Computed values

* orthorhombic perovskite BaTiO<sub>3</sub>: DFT-LDA mean electronic relative permittivity 6.021, long-wavelength refractive index (mean over directions) 2.454 [lab value: refractive index = 2.395 (orthorhombic, at 589 nm, least principal value); BaTiO3 (P4mm): electronic permittivity = 5.8 (square of refractive index)]
* cinnabar HgTe, under biaxial strain of +1% in the (0001) plane: GGA-PBEsol (remark: doubtful) mean electronic relative permittivity 13.90, long-wavelength refractive index (mean over directions) 3.728 [lab value: unstrained HgTe (F-43m): electronic permittivity = 14 (reststrahlen reflectivity), refractive index = 3.7]
* AlAs: GGA-PBE mean electronic relative permittivity 9.540, long-wavelength refractive index (mean over directions) 3.089, birefringence (extraordinary less ordinary index) 0.000 [lab value: electronic permittivity = 8.16 (sphalerite, extrapolated to high frequency), refractive index = 3.18 (near the band-gap wavelength)]
* B4AlNAs4 [R3m], on the lattice of B4AlNP4: GGA-PBEsol (remark: doubtful) mean electronic relative permittivity 8.836, long-wavelength refractive index (mean over directions) 2.973
* corundum-type In<sub>2</sub>O<sub>3</sub>, under biaxial strain of -2.4% in the (0001) plane: GGA-PBEsol (remark: doubtful) mean electronic relative permittivity 4.900, long-wavelength refractive index (mean over directions) 2.214 [lab value: unstrained In2O3 (Ia-3): electronic permittivity = 3.95, refractive index = 2.093 (at 589.3 nm, minimum-deviation prism)]
* B1 SrTe: PBE+D3 mean electronic relative permittivity 6.058, long-wavelength refractive index (mean over directions) 2.461, birefringence (extraordinary less ordinary index) 0.000 [lab value: refractive index = 2.408 (at 589 nm)]
* Na<sub>6</sub>S<sub>5</sub>O [P31m], under biaxial strain of -1% in the (0001) plane: GGA-PBEsol (remark: doubtful) mean electronic relative permittivity 3.744, long-wavelength refractive index (mean over directions) 1.935
* zinc blende AlP: GGA-PBEsol mean electronic relative permittivity 8.371, long-wavelength refractive index (mean over directions) 2.893, birefringence (extraordinary less ordinary index) 0.000 [lab value: electronic permittivity = 7.54, refractive index = 3 (zincblende, 298 K)]
* wurtzite AlSb, under biaxial strain of -2.25% in the (10-10) plane: GGA-PBEsol (remark: doubtful) mean electronic relative permittivity 11.59 [lab value: unstrained AlSb (cubic, F-43m): electronic permittivity = 10.2]
* In<sub>2</sub>ScAlN<sub>4</sub> [P3m1]: GGA-PBE (remark: doubtful) mean electronic relative permittivity 7.085
* rock salt AgCl: GGA-PBE mean electronic relative permittivity 4.982, long-wavelength refractive index (mean over directions) 2.232, birefringence (extraordinary less ordinary index) 0.000 [lab value: electronic permittivity = 4.01 (NaCl type), refractive index = 2.071 (chlorargyrite, at 589 nm)]
* TaNbV2O10 [Pm], +2.4% biaxial strain in the (100) plane: r²SCAN mean electronic relative permittivity 5.226, long-wavelength refractive index (mean over directions) 2.286
* spinel Y<sub>2</sub>CdS<sub>4</sub> [Fd-3m], under biaxial strain of +3% in the (001) plane: GGA-PBEsol (remark: doubtful) mean electronic relative permittivity 6.466, long-wavelength refractive index (mean over directions) 2.543
* ScInAlN<sub>3</sub> [I4mm]: GGA-PBEsol (remark: doubtful) mean electronic relative permittivity 9.036
* GeSnO4 [Cmmm]: GGA-PBE (remark: doubtful) mean electronic relative permittivity 4.869
* TiGeO<sub>4</sub> [Cmmm], under biaxial strain of +0.5% in the (010) plane: GGA-PBEsol (remark: doubtful) mean electronic relative permittivity 6.020
* Na3Cl2Br [P-6m2]: PBE+D3(BJ) mean electronic relative permittivity 2.653
* InGa3Se3S [P3m1], +1.5% uniaxial strain along [0001]: PBE+D3(BJ) (remark: doubtful) mean electronic relative permittivity 7.454
* BeS<sub>2</sub> [Cccm], under biaxial strain of +4.5% in the (001) plane: GGA-PBEsol (remark: doubtful) mean electronic relative permittivity 7.124, long-wavelength refractive index (mean over directions) 2.669
* ordered Mg<sub>0.75</sub>Hg<sub>0.25</sub>O [Cmmm], under biaxial strain of -2.25% in the (100) plane: GGA-PBE (remark: doubtful) mean electronic relative permittivity 4.656
* LiH [Fm-3m]: DFT-LDA mean electronic relative permittivity 4.871 [lab value: electronic permittivity = 3.6 (low temperature)]
* diamond (C), external pressure of 1.5 GPa: DFT-LDA mean electronic relative permittivity 5.753, long-wavelength refractive index (mean over directions) 2.399, birefringence (extraordinary less ordinary index) 0.000 [lab value: C (diamond, Fd-3m) at ambient pressure: electronic permittivity = 5.7, refractive index = 2.417 (average index); C (graphite, P63/mmc) at ambient pressure: size of the birefringence = 0.5 (single crystal)]
* marcasite FeS<sub>2</sub>, under biaxial strain of +3% in the (001) plane: GGA-PBE (remark: doubtful) mean electronic relative permittivity 22.89, long-wavelength refractive index (mean over directions) 4.785 [lab value: unstrained FeS2 (Pa-3): electronic permittivity = 21.32 (infrared reflectivity oscillator fit); unstrained FeS2 (pyrite type, Pa-3): refractive index = 2.5 (at 496 nm)]
* wurtzite GaP [P6<sub>3</sub>mc], +2.4% [11-20] uniaxial strain, lateral dimensions fixed: GGA-PBEsol (remark: doubtful) mean electronic relative permittivity 10.56, long-wavelength refractive index (mean over directions) 3.250 [lab value: unstrained GaP (F-43m): refractive index = 3.0137 (at 4000 nm, minimum deviation); unstrained GaP (cubic, F-43m): electronic permittivity = 9.11]
* ordered Hf<sub>0.5</sub>Zr<sub>0.5</sub>O<sub>2</sub> [P-4m2]: DFT-LDA mean electronic relative permittivity 5.311
* ZrS<sub>2</sub> [P-3m1], under biaxial strain of -2.25% in the (0001) plane: GGA-PBEsol (remark: doubtful) mean electronic relative permittivity 11.78 [lab value: unstrained ZrS2 (CdI2 type, P-3m1): electronic permittivity = 9.23 (in the basal plane, 298 K, infrared reflectance)]
* Ga<sub>2</sub>AlP<sub>2</sub>As [P3m1]: GGA-PBE (remark: doubtful) mean electronic relative permittivity 10.67
* InGaAlP<sub>3</sub> [P3m1]: GGA-PBEsol (remark: doubtful) mean electronic relative permittivity 10.02, long-wavelength refractive index (mean over directions) 3.166
* Hf<sub>2</sub>Si<sub>3</sub>C<sub>5</sub> [P3m1]: GGA-PBEsol (remark: doubtful) mean electronic relative permittivity 10.95, long-wavelength refractive index (mean over directions) 3.309
* perovskite KTaO<sub>3</sub>, under biaxial strain of +1.6% in the (001) plane: GGA-PBE mean electronic relative permittivity 5.419, long-wavelength refractive index (mean over directions) 2.328, birefringence (extraordinary less ordinary index) -0.015 [lab value: unstrained KTaO3 (Pm-3m): electronic permittivity = 4.592, refractive index = 2.2 (at 632.8 nm)]
* rutile MgF2 [P42/mnm], +2% biaxial strain in the (001) plane: GGA-PBEsol mean electronic relative permittivity 2.021, long-wavelength refractive index (mean over directions) 1.422, birefringence (extraordinary less ordinary index) 0.010 [lab value: unstrained MgF2 (P42/mnm): refractive index = 1.378 (293 K), size of the birefringence = 0.012 (single crystal, at 589.3 nm); unstrained MgF2 (rutile, P42/mnm): electronic permittivity = 1.91]
* zinc blende CdS, under biaxial strain of +2% in the (001) plane: PBE+D4 (remark: doubtful) mean electronic relative permittivity 6.300, long-wavelength refractive index (mean over directions) 2.510 [lab value: unstrained CdS (hawleyite, F-43m): refractive index = 2.5 (at 589 nm); unstrained CdS (zincblende, F-43m): electronic permittivity = 5.27]